Calculated properties

α-WSi$_2$ (-2.4% axial strain in the [001] direction) was studied in PBE, where its volume equals 13.4 A^3/atom. As measured, unstrained WSi2 (I4/mmm) has a volume of 13.48 Å³/atom (diffraction).
Within PBEsol, Ga$_3$In$_2$P$_5$ [No. 160] (biaxial ε$_∥$ = -0.75%, (0001) plane) is found to have a volume of 22.0 A^3/atom.
Within GFN1-xTB (tight binding), ZrSi5N8 [Pm] (+1.5% biaxial strain in the (010) plane) is found to have a volume of 12.3 A^3/atom.
AlFeLa$_2$O$_6$ [No. 123] (at p = 12 GPa) was studied in PET-OMat-S (machine-learned potential), where its volume equals 10.6 A^3/atom.
Mg$_5$SeTe$_4$ [No. 160] was studied in MACE-MPA-0 (machine-learned potential), where its volume equals 32.7 A^3/atom.
Within r2SCAN, tetragonal perovskite TiBaO$_3$ (biaxial ε$_∥$ = +1.6%, (110) plane) is found to have a volume of 13.3 A^3/atom. In experiments on unstrained TiBaO3 (P4mm), the volume is 12.86 Å³/atom (diffraction).
WZrHfC [No. 187] (-2% axial strain in the [0001] direction) was studied in PBEsol, where its volume equals 15.9 A^3/atom.
Al$_2$Ag$_2$Sr [No. 139] was studied in PBEsol, where its volume equals 21.7 A^3/atom.
In$_9$Co$_2$K [No. 191] (at p = 1 GPa) was studied in PET-MAD-S 1.6 (machine-learned potential), where its volume equals 23.0 A^3/atom. When In9Co2K (P6/mmm) at ambient pressure is measured, the volume is 23.63 Å³/atom (293 K, diffraction).
Nb$_3$SnPb$_2$O$_9$ [No. 164] (biaxial ε$_∥$ = +0.8%, (0001) plane) was studied in r2SCAN, where its volume equals 13.4 A^3/atom.
TiCu [Amm2] (-1% uniaxial strain along [100]) was studied in LDA, where its volume equals 13.5 A^3/atom. When unstrained TiCu (P4/mmm) is measured, the volume is 14.08 Å³/atom (diffraction).
zincblende SiSn was studied in PBE, where its volume equals 28.2 A^3/atom.
Within LDA, Os [No. 194] (biaxial ε$_∥$ = +3%, (11$\bar{2}$0) plane) is found to have a volume of 14.4 A^3/atom. When unstrained Os (P63/mmc) is measured, the volume is 13.98 Å³/atom (diffraction).
Within PBEsol, Nb$_3$Ta$_3$CN$_2$ [No. 156] (biaxial ε$_∥$ = -2.25%, (0001) plane) is found to have a volume of 13.1 A^3/atom.
open-framework Si (Si24) [No. 63] was studied in r2SCAN, where its volume equals 21.7 A^3/atom. Experiment gives Si (Fd-3m) a volume of 20.02 Å³/atom (300 K, diffraction).
SnTi$_2$SrS$_6$ [No. 123] was studied in PBEsol, where its volume equals 20.7 A^3/atom.